DFT results

1. Zn2Te3O8 (C2/c, no. 15): B3LYP (remark: it relaxed far from the starting structure; of the electrons alone, at long wavelengths) optical refractive index 1.87, double refraction 0.256
2. La2ZrS5 (Pnma, no. 62): HSE06 V/N 21.9 Å³ per atom [experimental value: volume 21.71 Å³/atom (100 K, diffraction)]
3. Na2B8O13 (P21/c): SCAN ΔE_f -2.60 eV atom⁻¹ [experimental value: formation enthalpy -5902.8 kJ/mol, or -2.6599 eV/atom (298 K)]
4. Li2GeO3 (Cmc2_1, no. 36), on the r2SCAN structure: HSE06 (remark: on the structure from r²SCAN, of the electrons alone, at long wavelengths) optical refractive index 1.67, double refraction 0.0324 [experimental value: refractive index 1.7 (at 589 nm)]